Formula, Symmetry, System, measured, Method, Remark, Result
RuCoNi2, F-43m, -, -, optB88-vdW, -, density of electronic states g(E) within roughly 0.2 eV on either side of the Fermi level 1.583 states/eV per atom; ⟨vF⟩ 1.687 10⁵ m/s; spin polarisation near the Fermi level 2.78 %; maximum local spin moment 1.709 μB
NiIn, P3m1, using the AgIn cell parameters, -, r2SCAN, -, spin polarisation near the Fermi level -51.91 %; maximum local spin moment 0.531 μB
cubic perovskite BZO, -, P4mm before relaxation, "shear modulus 103 GPa, Young's modulus 243 GPa", PBE, -, Voigt–Reuss–Hill shear modulus 91.38 GPa; polycrystalline Young's modulus (Hill) 227.5 GPa; C11 288.3 GPa; C12 78.84 GPa; C44 83.43 GPa
rock-salt magnesium sulphide, Fm-3m, -, -, B3LYP, -, theoretical Eg 4.2 eV
LiAuTaCl6, R3, -, -, rev-vdW-DF2, -, mean atomic volume 23 A^3/atom
SrCaCd4Sb4, P-3m1, under biaxial strain of +1% in the (0001) plane, -, PBE, -, Fermi-level density of states 0.016 states/eV per atom
PdInSn2, P-3m1, +2.4% biaxial strain in the (10-10) plane, -, revPBE, -, theoretical Eg 0.0 eV
FeNi, R-3m, -, FeNi (P4/mmm): volume 11.49 Å³/atom (diffraction), MACE-MPA-0 (machine-learned potential), -, mean atomic volume 11 A^3/atom
Ru2NiGe2Si, P3m1, at 9 GPa, -, PBE, -, density of electronic states g(E) within roughly 0.2 eV on either side of the Fermi level 0.949 states/eV per atom
Co2NiSi6, P-3m1, under biaxial strain of -1% in the (0001) plane, -, PBEsol, -, lattice constant a 3.736 angstrom; c lattice constant 9.261 angstrom; ρ_calc 5.119 g/cm^3; nearest-neighbor distance averaged over all atoms 2.280 angstrom; minimum first-shell coordination distance d_min of Si 2.266 angstrom; largest Si–ligand distance in the first coordination shell 2.656 angstrom
CuAlSSe, Pmm2, -, -, rSCAN, doubtful: it includes the strain energy of another functional's geometry, formation energy from the elements -0.9 eV/atom
SrGa2TiO6, P4/mmm, -, -, r2SCAN, -, ρ_calc 5.721 g/cm^3; nearest-neighbor distance averaged over all atoms 2.026 angstrom; lattice constant a 3.765 angstrom; c lattice constant 7.594 angstrom; mean Ga-site bond distance (CN = 6) 1.902 angstrom
B2 nickel monoaluminide, Pm-3m, -, bulk modulus 158 GPa, PBEsol, -, bulk elastic modulus 174 GPa
HfTaSi4, F222, -, -, PBE, -, formation energy from the elements -0.5 eV/atom
ordered In0.75Ga0.25N, P3m1, uniaxially strained by +0.8% along [0001], -, PET-OMat-S (machine-learned potential), -, mean atomic volume 15 A^3/atom
zinc-blende ZnO, -, -, "ZnO (P63mc): volume 11.90 Å³/atom (293 K, diffraction)", Tersoff (force field), -, mean atomic volume 12 A^3/atom